DFT results

FrKF₂ (R3̄m), under biaxial strain of -3.6% in the (0001) plane, other dimensions fixed
functional: DFT (r2SCAN)
frequency of the lowest Γ-point optical mode (negative values denote imaginary frequencies): 74.53 cm⁻¹
ε_∞ (isotropic average): 2.358
orientationally averaged refractive index in the long-wavelength limit: 1.536
birefringence (n_e − n_o): -0.039

CdBe₃SeTe₃ (Amm2)
functional: DFT (PBEsol)
low-frequency dielectric constant: 9.4

ZrTaSe₂Te₂ (P3m1)
functional: SCAN+rVV10
average DOS within approximately ±0.2 eV of the Fermi level: 0.514 states/eV per atom

SrPtO₃ (Cmcm)
functional: r2SCAN+D3(BJ)-ATM
enthalpy of formation: -1.76 eV/atom

RbAgCl₂ (P4/nmm)
functional: DFT (r2SCAN)
remark: doubtful
harmonic mean of the directional hole effective masses: 1.690 m₀

ordered TeOI₃.₅Br₀.₅ (P1)
functional: r2SCAN+rVV10
enthalpy of formation: -0.49 eV/atom

alpha-cristobalite silicon(IV) oxide (P4₁2₁2)
functional: BKS (force field)
atomic volume: 13.2 Å³/atom
expt.: volume 14.27 Å³/atom (296 K, diffraction)

Ti₂MoB₂ (P4/mbm)
functional: DFT (r2SCAN)
enthalpy of formation: -0.73 eV/atom

ScAgZnAl (F4̄3m)
functional: DFT (r2SCAN)
a-axis length: 6.466 Å
calculated density: 6.024 g/cc
mean nearest-neighbor separation: 2.800 Å
shortest Zn–neighbor distance in the first coordination shell: 2.800 Å
longest center-to-vertex distance in the Zn coordination polyhedron: 2.800 Å

Be₅Zr (P6/mmm)
functional: rMS-RPBEl
atomic volume: 10.6 Å³/atom

ordered Zn₀.₈Hg₀.₂Te (R3m), same cell size and shape as Cd₄HgTe₅
functional: MACE-MPA-0 (machine-learned potential)
remark: without LO-TO splitting
top zone-centre optical mode: 141 cm⁻¹

ordered ZnS₀.₂₅Se₀.₅Te₀.₂₅ (I4̄2m), uniaxially strained by -2% along [001]
functional: DFT (PBEsol)
remark: doubtful
low-frequency dielectric constant: 10.5

Zr₃S₄Te₂ (P3m1), under biaxial strain of -3% in the (0001) plane
functional: DFT (LDA)
computed bandgap energy: 0.00 eV

Ca2STe (R-3m)
functional: DFT (PBEsol)
remark: without LO-TO splitting
top zone-centre optical mode: 247 cm⁻¹

MgSc₃C (Pm3̄m)
functional: LAK
computed bandgap energy: 0.00 eV

Ba2HgO2Cl2 (C2/m)
functional: DFT (PBEsol)
remark: without LO-TO splitting
top zone-centre optical mode: 597 cm⁻¹

SrRhGa (P4/nmm), under biaxial strain of -1.5% in the (001) plane
functional: DFT (PBEsol)
remark: without LO-TO splitting
top zone-centre optical mode: 243 cm⁻¹

ordered HfS₁.₅Se₀.₅ (Pm)
functional: PET-MAD-S 1.6+D3(BJ) (machine-learned potential)
remark: without LO-TO splitting
top zone-centre optical mode: 320 cm⁻¹

HfNb₂Si₆ (C222)
functional: DFT (PBEsol)
frequency of the lowest Γ-point optical mode (negative values denote imaginary frequencies): 107.7 cm⁻¹
λ_ep: 0.236
mean free path of electrons at 300 K: 16.16 nm

Ta3WN4 (P-6m2)
functional: DFT (PBEsol)
frequency of the lowest Γ-point optical mode (negative values denote imaginary frequencies): 99.15 cm⁻¹

CuPt-ordered In₀.₅Al₀.₅P (R3m)
functional: hybrid DFT (HSE06)
computed bandgap energy: 2.08 eV
expt.: In0.5Al0.5P (alloy, F-43m): smallest direct gap 2.69 eV (film, 5 K)

ScPdAs (F4̄3m), same cell size and shape as ScPdSb
functional: r2SCANh
computed bandgap energy: 0.45 eV

rhombohedral barium titanium oxide, under biaxial strain of +0.8% in the (112̄0) plane
functional: rigid-ion Morse (force field)
remark: doubtful
atomic volume: 13.0 Å³/atom
expt.: unstrained BaTiO3 (R3m): volume 12.83 Å³/atom (diffraction)

In6NP4As (P3m1), at 1 GPa
functional: DFT (PBEsol)
frequency of the lowest Γ-point optical mode (negative values denote imaginary frequencies): 29.87 cm⁻¹